PET-OMAD-S (machine-learned potential) predicts that trigonal Cd$_{3}$S$_{4}$Se$_{4}$Zn$_{5}$ (space group P3m1, no. 156) (remark: without LO-TO splitting) has a highest zone-center phonon of 323 cm-1. DFT-r2SCAN gives Na2TlPO4 (space group I-42m) a volume of 14.4 Å³/atom. DFT-HSE06 gives rhombohedral AlInMgO$_{6}$Pb (space group R3, no. 146) a calculated band gap of 2.94 eV. PET-OMat-S (machine-learned potential) predicts that rock salt CTi (space group Fm-3m, no. 225) has a volume of 10.2 Å³/atom. Experiment gives it a volume of 10.13 Å³/atom (diffraction). PET-OMat-S (machine-learned potential) gives tetragonal PdSb$_{3}$Ti$_{2}$ (space group P-4m2, no. 115) a volume of 20.5 Å³/atom. DFT-r2SCAN predicts that tetragonal GdOPPt (space group P4/nmm, no. 129) has a magnetic moment of 1.74 μB/atom. HSE06+BSE predicts that triclinic C$_{6}$H$_{4}$BrPO$_{2}$ (space group P1, no. 1) (at p = 2 GPa) has a binding energy of the lowest direct exciton of 1.508 eV and an energy of the lowest bright exciton of 2.760 eV. SOGGA predicts that tetragonal FeHf$_{3}$Ir$_{2}$ (space group P4/mmm, no. 123) (ε$_{biax}$ = -2.4% in the (001) plane) has a spin polarisation near the Fermi level of 9.09 %, a largest spin moment on one atom of 0.939 μB, an energy relative to the unstrained cell of 7.659 meV/atom and a mean in-plane stress, positive in tension of 1.561 GPa. revTPSS predicts that hexagonal CInOY (space group P6$_{3}$mc, no. 186) has an electron effective mass of 0.25 m_e. DFT-HSE06 predicts that ZnAl4As4S (space group R3m) (-1.2% biaxial strain in the (0001) plane) has a calculated band gap of 2.02 eV. MS-PBEl gives tetragonal FO$_{3}$ScSr$_{2}$ (space group P4/nmm, no. 129) a volume of 15.7 Å³/atom. WC gives FeCoGa (space group I4mm) a density of states within about 0.2 eV of the Fermi level of 0.729 states/eV per atom, a mean Fermi velocity of 3.297 10⁵ m/s, a spin polarisation near the Fermi level of -37.94 %, a largest spin moment on one atom of 2.212 μB, a magnetocrystalline anisotropy (positive for an easy axis) of 0.123 meV/atom and a magnetocrystalline anisotropy per volume (positive for an easy axis) of 1.676 MJ/m³. AM05 predicts that hexagonal CoFePt (space group P6$_{3}$/mmc, no. 194) has a density of states within about 0.2 eV of the Fermi level of 0.523 states/eV per atom, a spin polarisation near the Fermi level of -48.88 % and a largest spin moment on one atom of 2.821 μB. DFT-r2SCAN predicts that orthorhombic CoNi$_{3}$Pd (space group Imm2, no. 44) (-1.2% [001] uniaxial strain) has a magnetic moment of 0.88 μB/atom. r²SCAN+D3(BJ) predicts that hexagonal AlGa$_{2}$N$_{2}$Sb (space group P6$_{3}$mc, no. 186) (at p = 1.5 GPa) has a change in volume of -2.357 %. DFT-PBEsol predicts that hexagonal BiNa$_{3}$Sb$_{2}$Sr$_{3}$ (space group P-62m, no. 189) has a bulk modulus of 30 GPa.